When GaIn3PAs3 (Cm) is calculated with PET-OMat-S (machine-learned potential), the cell volume per atom is 27.3 Å³/atom.
When cubic HfPdNiAl (F-43m) is calculated with GGA-PBEsol, the cell volume per atom is 14.9 Å³/atom.
When SbSBr (C2/m) (at 4 GPa) is calculated with MACE-MPA-0+D3(BJ) (machine-learned potential), the cell volume per atom is 24.2 Å³/atom. In experiments on SbSBr (Pnma) at ambient pressure, the volume is 26.01 Å³/atom (diffraction).
We ran r2SCAN meta-GGA on alpha-TeO2 (P41212) and found that its cell volume per atom is 15.1 Å³/atom. Measurements on it find a volume of 14.70 Å³/atom (diffraction).
When Ni2Al (P-62m) is calculated with GGA-PBEsol, the cell volume per atom is 11.3 Å³/atom.
When Ag4C2S3O3 (Pm) is calculated with BEEF-vdW (remark: doubtful: it relaxed to a cell whose proportions differ from the given one's by over 8%), the cell volume per atom is 20.4 Å³/atom.
We ran LC-ωPBE on rhombohedral Ga₃Al₂P₄N (R3m) and found that its cell volume per atom is 17.9 Å³/atom.
When In4AlN2Sb3 (R3m) is calculated with r2SCAN+SOC, the cell volume per atom is 25.2 Å³/atom.
We ran r2SCAN meta-GGA on monoclinic Sr₂PdPtP₂ (Pc) and found that its cell volume per atom is 21.6 Å³/atom.
When CdHg3Se2Te2 (Cmm2) is calculated with PET-OMat-S (machine-learned potential), the cell volume per atom is 33.7 Å³/atom.
We ran PET-OMat-S (machine-learned potential) on tetragonal LiYSe₂ (I4₁/amd) and found that its cell volume per atom is 23.4 Å³/atom.
We ran GGA-PBEsol on tetragonal Y₃Rh₂Ag (P4/mmm) ((001) biaxial strain, ε = +0.75%) and found that its cell volume per atom is 20.7 Å³/atom.